Simulation summary

DFT (PBEsol) gives intermetallic Sc$_4$ZrCd$_5$ (space group P4/mmm, #123) (remark: without LO-TO splitting) a top zone-centre optical mode of 199 cm-1.
r2SCAN meta-GGA gives intermetallic V$_8$W (space group I4/mmm, #139) a volume of 14 A^3/atom.
r2SCAN meta-GGA predicts that the cadmium bismuth oxide CdBi$_2$O$_4$ (space group C2/m, #12) (remark: doubtful) has an electron band mass of 0.76 mₑ.
r2SCAN+rVV10 predicts that CoRu2Sb (space group Fm-3m) (+3% biaxial strain in the (111) plane, other dimensions held) has a net magnetic moment μ of 0.6 μB per atom.
RPA@PBEsol predicts that intermetallic HfFe$_4$Pd (space group F$\bar{4}$3m, #216) (remark: doubtful: it includes the strain energy of another functional's geometry) has a heat of formation of -0.2 eV per atom.
Measurements on Ba2MgN6C6O6 (R-3) find a = 6.979, c = 16.976 Å (153 K, diffraction). HSE06 hybrid DFT predicts that Ba$_2$MgN$_6$C$_6$O$_6$ (space group R$\bar{3}$, #148) has a unit-cell parameter a of 6.976 Å, a unit-cell edge length c of 17.22 Å, a ρ$_{calc}$ of 3.783 g/cm^3 and a mean nearest-neighbor separation of 1.490 Å.
HSE06 hybrid DFT gives the manganese vanadium boride MnV$_5$B$_8$ (space group C2, #5) (-1% (100) biaxial strain) a DOS within ~0.4 eV of E$_F$ of 0.237 states/eV per atom and a spin polarization near the Fermi level of -0.06 %.
HSE06@PBE predicts that ordered CdS$_{0.25}$Se$_{0.25}$Te$_{0.5}$ (space group Fmm2, #42) has a theoretical electronic band gap of 1.3 eV.
PET-OMat-S (machine-learned potential) gives intermetallic Au$_2$In (space group Pnma, #62) a heat of formation of -0.2 eV per atom.
AM05 gives Cu6GaSb (space group Pmm2) a volume of 13 A^3/atom.
DFT-LDA gives HfTi$_3$C$_3$Si (space group R3m, #160) (under uniaxial strain of -0.5% in the [0001] direction) a DOS within ~0.2 eV of E$_F$ of 0.282 states/eV per atom.
DFT (PBEsol) predicts that Fe2Co3Pt (space group P-3m1) (+2.4% uniaxial strain along [0001]) has a unit-cell parameter a of 3.986 Å, a unit-cell edge length c of 5.131 Å, a ρ$_{calc}$ of 11.37 g/cm^3, a mean nearest-neighbor separation of 2.410 Å, a d$_{min}$(Co–first shell) of 2.351 Å and a d$_{max}$ from Co to its first coordination shell of 2.731 Å.
DFT (PBEsol) gives intermetallic MnIrPt$_6$ (space group I4/mmm, #139) (+2.4% (001) biaxial strain) a theoretical electronic band gap of 0.0 eV.
r2SCAN meta-GGA predicts that Cs4AsI (space group P4/mmm) (P2/m order with 67% unlike pairs) has a configurational energy (R$\bar{3}$m ordering taken as zero) of -14.52 meV/atom.
rVV10 predicts that C6H8N10O10 (space group P-1) (remark: doubtful: the cell isn't fully relaxed) has a direction-averaged hole mass m$_h$ (harmonic mean) of 2.719 mₑ.
SevenNet-l3i5 (machine-learned potential) gives WNiGa (space group Cmmm) (remark: doubtful: it relaxed to a cell whose proportions differ from the given one's by over 8%) a heat of formation of 0.0 eV per atom.
PET-MAD-S 1.6 (machine-learned potential) gives PbHgSSe (space group R$\bar{3}$m, #166) a heat of formation of -0.4 eV per atom.
DFT-LDA predicts that the titanium palladium germanide TiPdGe (space group P$\bar{6}$2m, #189) (uniaxial strain ∥ [1$\bar{1}$00]: +2%, transverse dimensions constant) has a DOS within ~0.2 eV of E$_F$ of 0.543 states/eV per atom.
PET-OMat-S (machine-learned potential) predicts that Y$_2$C$_3$N$_6$ (space group R$\bar{3}$c, #167) (+3.6% (0001) biaxial strain) has an energy relative to the unstrained structure of 11.86 meV/atom and a direction-averaged in-plane stress σ$_{ip}$ (positive for tension) of 3.134 GPa.
SevenNet-l3i5 (machine-learned potential) gives the cadmium mercury selenide Cd$_5$Hg$_2$Se$_7$ (space group R3m, #160) a volume of 30 A^3/atom.
HSE06+D3(BJ) gives ScBN$_2$ (space group P2$_1$/m, #11) a DOS within ~0.2 eV of E$_F$ of 0.159 states/eV per atom.
r2SCAN meta-GGA predicts that intermetallic ScMn$_3$Au$_{12}$ (space group P4/mmm, #123) (remark: not the ground state; doubtful: it includes the strain energy of another functional's geometry) has a heat of formation of -0.3 eV per atom.
DFT-LDA gives sinoite (disilicon dinitride oxide) (shear strain of +1.2% between the [100] and [001] directions) a theoretical electronic band gap of 5.2 eV.
OFR2 gives intermetallic Ti$_2$PtCuAl$_2$ (space group P$\bar{6}$m2, #187) (under uniaxial strain of -2.4% in the [1$\bar{1}$00] direction) a DOS within ~0.2 eV of E$_F$ of 0.893 states/eV per atom.
In the lab, unstrained MnSbS2Br (C2/m) shows a volume of 23.38 Å³/atom (diffraction). DFT-LDA gives MnSbS2Br (space group C2/m) (-1% biaxial strain in the (001) plane) a volume of 21 A^3/atom.
In experiments on TiMnO3 (R3c), the ordered moment is 3.9 μB (for Mn, at 2 K, by neutron diffraction). r2SCAN meta-GGA gives TiMnO3 (space group R3c) (remark: not the ground state) a largest on-site spin moment of 4.477 μ_B.
r2SCAN meta-GGA gives YNiO3 (space group Pnma) a net magnetic moment μ of 0.2 μB per atom.
DFT (PBEsol) gives the lanthanum lead tantalum oxide LaPb$_2$TaO$_6$ (space group I4/m, #87) an electron band mass of 0.33 mₑ.
SevenNet-0 (machine-learned potential) gives CaPb2O5 (space group P-1) a volume of 15 A^3/atom.
DFT (PBEsol) predicts that TiMn2Fe5 (space group I4/mmm) (remark: doubtful: it relaxed to a cell whose proportions differ from the given one's by over 8%; without LO-TO splitting) has a top zone-centre optical mode of 324 cm-1.
TPSS predicts that matlockite-type CaFCl (biaxially strained by +2.4% in the (001) plane, cell otherwise fixed) has a theoretical smallest valence-to-conduction band gap at the same k-point of 6.040 eV.
rev-vdW-DF2+SOC predicts that intermetallic MnNi$_5$Fe$_2$ (space group I4/mmm, #139) (-3% (001) biaxial strain) has a DOS within ~0.2 eV of E$_F$ of 1.002 states/eV per atom, a largest on-site spin moment of 3.025 μ_B and a maximum on-site orbital magnetic moment (absolute value) of 0.052 μ_B.